Computed values

| Formula | Symmetry | Method | Result | observed |
|---|---|---|---|---|
| Li4AsH | Cmc21 | DFT-HSE06 | calculated smallest valence-to-conduction band separation at the same k-point 2.34 eV; calculated energy gap including spin-orbit interaction 2.34 eV | - |
| MgB<sub>2</sub>O<sub>3</sub>F<sub>2</sub> | P2<sub>1</sub> | DFT-HSE06 | calculated smallest valence-to-conduction band separation at the same k-point 9.24 eV | - |
| bismuth selenide (Bi<sub>2</sub>Se<sub>3</sub>) | P2<sub>1</sub>/m | DFT-HSE06 | calculated smallest valence-to-conduction band separation at the same k-point 1.46 eV | Bi2Se3 (R-3m): band gap 0.3 eV (298 K) |
| boron oxide-II | - | DFT-HSE06 | calculated smallest valence-to-conduction band separation at the same k-point 10.89 eV | - |
| La<sub>3</sub>O<sub>4</sub> | R-3m | DFT-r2SCAN | calculated smallest valence-to-conduction band separation at the same k-point 1.89 eV | - |
| MnFeO(PO<sub>4</sub>) | P4<sub>1</sub>22 | r2SCAN+U | calculated smallest valence-to-conduction band separation at the same k-point 0.47 eV | - |
| ZrSnGeO<sub>6</sub> | P321 | r2SCAN+U+rVV10 | calculated smallest valence-to-conduction band separation at the same k-point 4.47 eV | - |
| Sr<sub>3</sub>Co<sub>2</sub>O<sub>6</sub> | Ccce | r2SCAN+U | calculated smallest valence-to-conduction band separation at the same k-point 1.70 eV | - |
| VSBr | P21/m | DFT-HSE06 | calculated smallest valence-to-conduction band separation at the same k-point 1.31 eV | - |
| ZrN2O5 | P-1 | r2SCAN+rVV10 | calculated smallest valence-to-conduction band separation at the same k-point 3.24 eV | - |
| BiGaO2(CO3) | P-1 | r2SCAN+rVV10 | calculated smallest valence-to-conduction band separation at the same k-point 4.19 eV | - |
| LaYIrO<sub>5</sub> | C2/m | DFT-r2SCAN | calculated smallest valence-to-conduction band separation at the same k-point 0.21 eV | - |
| CaRu<sub>2</sub>Se<sub>5</sub> | Cmc2<sub>1</sub> | DFT-r2SCAN | calculated smallest valence-to-conduction band separation at the same k-point 0.56 eV | - |
| Cs<sub>20</sub>P<sub>6</sub>SI<sub>14</sub> | P-3 | DFT-HSE06 | calculated smallest valence-to-conduction band separation at the same k-point 1.42 eV | - |
| LiYTeSe | R3m | DFT-HSE06 | calculated smallest valence-to-conduction band separation at the same k-point 2.98 eV; calculated energy gap including spin-orbit interaction 1.49 eV | - |
| (NH<sub>4</sub>)<sub>2</sub>KSiF<sub>7</sub> | P2<sub>1</sub>2<sub>1</sub>2<sub>1</sub> | DFT-HSE06 | calculated smallest valence-to-conduction band separation at the same k-point 8.69 eV | - |
| BaMn<sub>2</sub>N<sub>2</sub> | I4/mmm | DFT-HSE06 | calculated smallest valence-to-conduction band separation at the same k-point 1.53 eV; crystallographic density D<sub>x</sub> 6.07 g/cc | - |
| CdFe<sub>2</sub>S<sub>4</sub> | I-4 | DFT-r2SCAN | calculated smallest valence-to-conduction band separation at the same k-point 1.26 eV | - |
| Al<sub>2</sub>MoO<sub>5</sub> | C2/m | DFT-r2SCAN | calculated smallest valence-to-conduction band separation at the same k-point 1.23 eV | - |
| sodium tetratungstate (Na<sub>2</sub>W<sub>4</sub>O<sub>13</sub>) | C2/m | DFT-r2SCAN | calculated smallest valence-to-conduction band separation at the same k-point 2.44 eV | - |
| Na3Li2Fe3Zr2Ti2O15 | P321 | DFT-HSE06 | calculated smallest valence-to-conduction band separation at the same k-point 3.24 eV | - |
| RbBaNbO<sub>4</sub> | Pnma | DFT-HSE06 | calculated smallest valence-to-conduction band separation at the same k-point 5.87 eV | - |
| magnesium orthosilicate (Mg<sub>2</sub>SiO<sub>4</sub>) | Fd-3m | DFT-HSE06 | calculated smallest valence-to-conduction band separation at the same k-point 7.07 eV | Mg2SiO4 (forsterite, olivine, Pnma): band gap 8.8 eV (approximate) |
| Ca2Mg3CdNiS7 | R3m | DFT-HSE06 | calculated smallest valence-to-conduction band separation at the same k-point 2.71 eV | - |
| B4 magnesium oxide | - | r2SCAN+U | calculated smallest valence-to-conduction band separation at the same k-point 4.22 eV | MgO (rock salt, Fm-3m): band gap 7.83 eV |
| CaGe<sub>2</sub>Br<sub>6</sub> | P-31m | DFT-HSE06 | calculated smallest valence-to-conduction band separation at the same k-point 3.44 eV; calculated energy gap including spin-orbit interaction 3.41 eV | - |
| magnesium telluride (MgTe) | P6<sub>3</sub>/mmc | DFT-HSE06 | calculated smallest valence-to-conduction band separation at the same k-point 2.18 eV | MgTe (F-43m): band gap 3.5 eV (quoted in the Experimental column of Table 1) |
| cesium metaphosphate (CsPO<sub>3</sub>) | C222<sub>1</sub> | r2SCAN0 | calculated smallest valence-to-conduction band separation at the same k-point 8.20 eV; crystallographic density D<sub>x</sub> 3.68 g/cc; energy above the convex hull of competing phases 22 meV/atom | - |
| In<sub>2</sub>VTe<sub>4</sub> | P-3m1 | DFT-HSE06 | calculated smallest valence-to-conduction band separation at the same k-point 1.13 eV | - |
| Ca2La2O5 | C2/m | DFT-r2SCAN | calculated smallest valence-to-conduction band separation at the same k-point 3.76 eV | - |
| silicon monosulfide (SiS) | Pmna | DFT-HSE06 | calculated smallest valence-to-conduction band separation at the same k-point 2.95 eV | - |
| NaCuMn<sub>3</sub>Se<sub>4</sub> | P-43m | DFT-HSE06 | calculated smallest valence-to-conduction band separation at the same k-point 2.82 eV | - |